DFT results

OFR2 predicts that the lithium chromium selenide LiCrSe2 in R-3m has a me* of 0.85 mₑ.
r²SCAN+SOC predicts that TaPt6Pb in Cmmm (P4/mmm order) has a theoretical electronic band gap of 0.0 eV.
DD-PBE0 gives O3Se in Cmcm (under an applied pressure of 2 GPa) a theoretical electronic band gap of 5.9 eV.
SCAN predicts that the magnesium mercury sulfide Mg3HgS4 in P-43m has an average volume per atom of 23 A^3/atom.
vdW-DF3-opt2 predicts that the silver bismuth telluride AgBiTe2 in P4/mmm has a theoretical electronic band gap of 0.0 eV. As measured, AgBiTe2 (rocksalt (B1), Fm-3m) has a band gap of 0.3 eV.
HSE06 hybrid DFT gives Hf3Pt intermetallic in Cmcm (constrained to the Hf3Co lattice) a N(E) within ~0.2 eV of EF of 0.731 states/eV per atom.
evGW0@r²SCAN gives O9Si4Sn in C2 (under an applied pressure of 6 GPa) a theoretical electronic band gap of 5.4 eV.
PET-OMat-S+D3(BJ) (machine-learned potential) predicts that the zirconium tin selenide ZrSn3Se8 in P-3m1 has an enthalpy of formation of -0.6 eV/atom.
RS-DDH predicts that Br2Cl4Rb2Se in I4/mmm (constrained to the Rb2SCl4Br2 lattice) has a theoretical electronic band gap of 3.6 eV.
HSE06 hybrid DFT predicts that TaV2Ni6Zn3 intermetallic in Cmmm has an average volume per atom of 12 A^3/atom.
AM05 gives Ta2Pb intermetallic in I4/mmm (remark: without LO-TO splitting) a highest optical phonon frequency at Γ of 164 cm-1.
DFT (PBEsol) gives In2Al3P5 in R3m (+2% biaxial strain in the (0001) plane) a me* of 0.37 mₑ.
PET-MAD-S 1.6 (machine-learned potential) gives AsIn2P in P4/mmm an incompressibility of 70 GPa.
MACE-MPA-0 (machine-learned potential) predicts that half-Heusler PbPdZr in F-43m has a longitudinal wave velocity of the polycrystalline aggregate of 3.961 km/s, a transverse elastic wave velocity in the polycrystal of 1.996 km/s and a Debye temperature ΘD from the average sound velocity of 235.3 K.
HSE06 hybrid DFT gives Ag2HfSO6 in Fm-3m (at 7.5 GPa) a theoretical electronic band gap of 4.0 eV.
DFT-LDA predicts that the cesium beryllium arsenide CsBe4As3 in P4/mmm has an incompressibility of 54 GPa.
r2SCAN meta-GGA predicts that Cr7Ga3 in C2/m (remark: doubtful) has a net spin moment of 0.3 Bohr magnetons per atom.
PET-OMat-S (machine-learned potential) gives Co5Ti6 intermetallic in Immm an incompressibility of 150 GPa.
r2SCAN meta-GGA gives Li2HgSnS2Se2 in Fmm2 a Voigt–Reuss–Hill shear modulus of 15.40 GPa, a Young's modulus E in the Hill approximation of 40.59 GPa, a VRH Poisson's ratio of 0.318, a longitudinal wave velocity of the polycrystalline aggregate of 3.499 km/s and a transverse elastic wave velocity in the polycrystal of 1.808 km/s.
vdW-DF gives the cesium niobium oxide Cs3NbO4 in Imm2 (under biaxial strain of -1.5% in the (001) plane) an average volume per atom of 27 A^3/atom.
PBEsol+U gives V2MoO6 in P-31m a N(E) within ~0.2 eV of EF of 0.258 states/eV per atom, a spin polarisation in the vicinity of the Fermi level of 100 % and a largest atomic spin magnetic moment of 1.280 μ_B.
SevenNet-0+D3(BJ) (machine-learned potential) gives BiCd2O6P in Cmc2_1 an enthalpy of formation of -1.7 eV/atom.
DD-r²SCANH gives the potassium iron fluoride KFeF6 in R-3 (constrained to the KOsF6 lattice) a net spin moment of 0.4 Bohr magnetons per atom.
mBEEF predicts that C5FeO5 in C2/c (under an applied pressure of 1.5 GPa) has a me* of 3.45 mₑ.
PET-OMat-S+D3(BJ) (machine-learned potential) predicts that wurtzite InP in P6_3mc (remark: without LO-TO splitting) has a highest optical phonon frequency at Γ of 327 cm-1. In experiments on InP (zinc blende (B3), F-43m), the highest zone-centre phonon is 306.9 cm⁻¹ (confocal micro-Raman).
DFT-LDA gives L12 FePt3 in Pm-3m (under biaxial strain of -0.8% in the (001) plane) (remark: not the ground state) a net spin moment of 1.0 Bohr magnetons per atom. As measured, unstrained FePt3 (disordered fcc, Fm-3m) has a saturation moment per atom of 1 μB (disordered by cold working, low temperature).
HSE06 hybrid DFT predicts that MgPb4SSe4 in I4/m (under an applied pressure of 3 GPa) has a theoretical electronic band gap of 1.2 eV.
r2SCAN meta-GGA gives SnNi3Au3In3 intermetallic in P3m1 a theoretical electronic band gap of 0.0 eV.
DFT (PBEsol) gives Sc6CoNi intermetallic in Pmmm a theoretical electronic band gap of 0.0 eV.
r²SCAN+D3(BJ) predicts that C4H16B5NO11 in P1 (under biaxial strain of -0.75% in the (001) plane) (remark: doubtful: the cell isn't fully relaxed) has a mh* (harmonic average over directions) of 7.751 mₑ, an E_strained − E_unstrained of 0.166 meV per atom and a half-trace of the in-plane stress tensor (compression negative) of -0.193 GPa.
HSE06 hybrid DFT gives the tantalum molybdenum carbide TaMoC2 in P-6m2 (+2.25% shear deformation between [0001] and [11-20]) a N(E) within ~0.2 eV of EF of 0.368 states/eV per atom and an average band velocity magnitude at EF of 5.027 10⁵ m/s.
r²SCAN-L gives Li3O4P in I-42m (remark: doubtful) a mh* (harmonic average over directions) of 5.494 mₑ.